DFT results

According to HISS, CsRbSrS₂O₈ [R3m] (with the lattice vectors of CsRbSrSe₂O₈) has a calculated direct gap E_g,dir of 8.140 eV.
At the optB88-vdW level, PtAl₄Sn [P4/mmm] (with the lattice vectors of PtAl₄Ge) shows a DOS within ~0.2 eV of E_F of 0.236 states/eV per atom.
At the rVV10 level, Cd₃Zn₃Te₅Se [Cm] shows a CBM effective mass of 0.37 m_e.
At the PBEsol level, GaAl₂P₃ [P3m1] (uniaxial strain ε = +1% along [0001]) shows a lowest optical phonon frequency at Γ (imaginary shown as negative) of 80.66 1/cm, a mean phonon thermal conductivity κ_ph at a temperature of 300 K of 43.84 W/m·K, a lattice thermal conductivity κ_⊥ (normal to c) at 300 K of 49.60 W/m·K, a κ_ph ∥ c at 300 K of 32.32 W/m·K and a lattice thermal conductivity (κ_xx + κ_yy + κ_zz)/3 at 300 K with one isotope per element of 44.86 W/m·K.
According to r2SCAN, SrCaPt2Ga2 [P-3m1] (on the lattice of SrYPt2Ga2) has a calculated E_gap of 0.0 eV.
At the PBEsol level, hcp Hf [P63/mmc] (-0.5% biaxial strain in the (10-10) plane) shows a volume of 21 Å³ per atom. When unstrained Hf (P63/mmc) is measured, the volume is 22.38 Å³/atom (diffraction).
According to PET-MAD-S 1.6 (machine-learned potential), In₄Al₂PN₅ [P3m1] has a G_H of 54.74 GPa, an E_Hill of 144.4 GPa, a stiffness matrix element C11 of 192.7 GPa, a stiffness matrix element C12 of 95.98 GPa, a stiffness matrix element C13 of 89.54 GPa and a stiffness matrix element C33 of 271.3 GPa.
According to PBEsol, CaAg₂SnTe₄ [I-42m] has a CBM effective mass of 0.11 m_e.
At the HSE06 level, LaGe₂ [I4₁/amd] (with the lattice vectors of LaSi₂) (remark: without LO-TO splitting) shows a highest optical phonon frequency at Γ of 305 1/cm.
At the r2SCAN level, MgLaNi2Zn2 [P-3m1] shows a density ρ of 6.454 g/cc, a mean nearest-neighbour (NN) spacing of 2.631 Å, a lattice parameter a of 4.245 Å, a unit-cell parameter c of 6.783 Å and a mean distance d_avg of the 10 nearest atoms from the Ni site of 2.788 Å.
According to PBEsol, Lu₃GeS₂ [P-3m1] (with the lattice vectors of Sc₃GeS₂) has a phonon contribution to the basal-plane electrical resistivity at 300 K of 31.81 μΩ-cm, a c-axis electron-phonon resistivity at 300 K of 40.26 μΩ-cm, an electron-phonon coupling strength λ of 0.435 and an electron MFP at 300 K of 5.536 nm.
According to r2SCAN, Li₂PbS₃ [Imm2] has a CBM effective mass of 0.44 m_e.
At the PBEsol level, L12 Mn₃Ge [Pm-3m] (uniaxial strain ε = -1.2% along [001]) (remark: without LO-TO splitting) shows a highest optical phonon frequency at Γ of 308 1/cm.
At the HSEsol level, VP [I4₁md] (remark: without LO-TO splitting) shows a highest optical phonon frequency at Γ of 435 1/cm.
According to PBEsol, BaCdF₄ [Cmcm] has an enthalpy of formation of -3.0 eV per atom.
According to r2SCAN, CsLiCdO₂ [C2/m] has a CBM effective mass of 0.36 m_e.
At the r²SCAN+D3(BJ)-ATM level, BaSnWO₆ [P312] (with the lattice vectors of SrSnWO₆) (remark: without LO-TO splitting) shows a highest optical phonon frequency at Γ of 813 1/cm.
According to HSE06, Pb₂SiGe₃ [Imm2] has a calculated E_gap of 0.0 eV.
At the r2SCAN level, ScAlN2 [Cmmm] (remark: doubtful: the cell and its end members may not have kept one structure) shows an energy relative to the composition-weighted average of AlN and ScN in their P42/mnm forms of 87.83 meV/atom.
According to PBEsol, YAu₂Cd [Fm-3m] has a DOS within ~0.2 eV of E_F of 0.515 states/eV per atom and an average Fermi velocity of 7.413 10⁵ m/s.
At the SCAN level, SrCaCl₂Br₂ [P-1] (remark: doubtful: it includes the strain energy of another functional's geometry) shows an enthalpy of formation of -2.6 eV per atom.
According to WC, CoRuPd₂Si₂ [P-4m2] has a DOS within ~0.4 eV of E_F of 0.805 states/eV per atom, a spin polarisation in the vicinity of the Fermi level of -43.50 % and a maximum atom-resolved spin moment of 1.199 Bohr magnetons.
According to TPSSh, SrPtAs₂O₈ [C2/m] (with the lattice vectors of BaPtAs₂O₈) has a calculated direct gap E_g,dir of 2.752 eV.
At the r²SCAN+rVV10 level, SbSBr [C2/m] shows a volume of 27 Å³ per atom. Measurements on SbSBr (Pnma) find a volume of 26.75 Å³/atom (diffraction).